- A15 V3Au (Pm-3n), -1% uniaxial strain along [001]: MS-PBEl V/N 14 Å³ per atom [lab value: unstrained V3Au (Pm-3m): volume = 15.57 Å³/atom (diffraction)]
- C5H5N3Te (#2): LDA calculated Eg 1.1 eV
- CuC2N3 (#63), +1.2% shear strain between [001] and [100]: r²SCAN+D3(BJ) (remark: doubtful) harmonic mean of the directional hole effective masses 1.013 m₀
- TaNb3As2P2 (Cm): r2SCAN formation energy from the elements -0.9 eV/atom
- K2YAsO4 (#10): HSE06+BSE optical reflectivity at a wavelength of 589 nm 16.40 %, n(589 nm) 2.361
- Mg5Zr3 (#139), -4.5% biaxial strain in the (001) plane, other dimensions held: PBEsol DOS near EF (about ±0.2 eV) 0.837 states/eV per atom, elastic strain energy 40.44 meV/atom, half-trace of the in-plane stress tensor (compression negative) -7.461 GPa
- Ca2Ge4Se3S3 (#10): PBEsol harmonic mean of the directional hole effective masses 0.207 m₀, shear modulus (VRH average) 42.32 GPa, Young's modulus E in the Hill approximation 104.0 GPa, Hill-averaged Poisson ratio 0.229, polycrystalline longitudinal sound velocity 5.189 km s⁻¹
- NbW8 (I4/mmm): MACE-MPA-0 (machine-learned potential) lowest Γ-point phonon frequency excluding acoustic modes (imaginary reported as negative) 120.1 cm-1
- In2PbMgCl6 (#148): MACE-MPA-0 (machine-learned potential) shear modulus (VRH average) 7.72 GPa, Young's modulus E in the Hill approximation 20.74 GPa, c11 33.54 GPa, c12 20.41 GPa, c13 16.00 GPa, c33 28.55 GPa
- Cu4P3S4 (P-1), on the lattice of Cu4P3Se4: M08-SO calculated Eg (direct) 4.785 eV
- SnTe2 (#186), -1% biaxial strain in the (0001) plane: HSE06 DOS near EF (about ±0.2 eV) 0.235 states/eV per atom
- CdHg3Ge2Si2P8 (C2): PBEsol DOS near EF (about ±0.4 eV) 0.194 states/eV per atom